First-principles data

When an isolated sheet of AsBiSeTe2 in R3m (2 monolayers) is calculated with DFT-r2SCAN, the computed band gap is 0.57 eV.

When an isolated sheet of MoNbS4 in Cm (3 monolayers) is calculated with DFT-r2SCAN, the computed band gap is 0.00 eV.

We ran DFT-PBE on the (010) surface of SiGeO4 in Cmmm (15.5 Å film) and found that its computed band gap is 2.04 eV.

When a (100)-oriented slab of CuNi (~8 Å slab cut parallel to the {111} planes of the cubic parent structure) is calculated with DFT-PBEsol, the computed band gap is 0.00 eV.

When the (100) surface plane of GeHf2Si3 in C2 (film thickness 4.4 Å) is calculated with DFT-PBEsol, the computed band gap is 0.00 eV.

We ran HSE03 on ceria (CeO2) and found that its computed band gap is 3.19 eV. Experimentally, it has a band gap of 3.2 eV (fluorite, single crystal, UV-visible absorption).

We ran DFT-r2SCAN on CaO3Se in Pnma and found that its computed band gap is 4.52 eV.

When the (100) surface plane of BiLaOSe2 in P4/nmm (film thickness 8.2 Å) is calculated with PBE+D3(BJ), the computed band gap is 0.69 eV.

When Na3P in Immm is calculated with revPBE+D3, the computed band gap is 0.75 eV.

We ran DFT-PBEsol on Pb3SeTe2 in I4/mmm and found that its computed band gap is 0.32 eV.

We ran DFT-PBEsol on a (111) film of Au3Cu (about 9 Å thick) and found that its computed band gap is 0.00 eV.

We ran DFT-r2SCAN on IrNa4O4 in I4/m (remark: doubtful: a missing or small moment may come from starting with too little spin, or none) and found that its computed band gap is 0.00 eV.